C16H14 (C2/c): calculated and measured properties

Volume. Calculations give 7.93 Å³/atom with r2SCAN+rVV10. In the lab it is 8.54 Å³/atom (223 K, diffraction).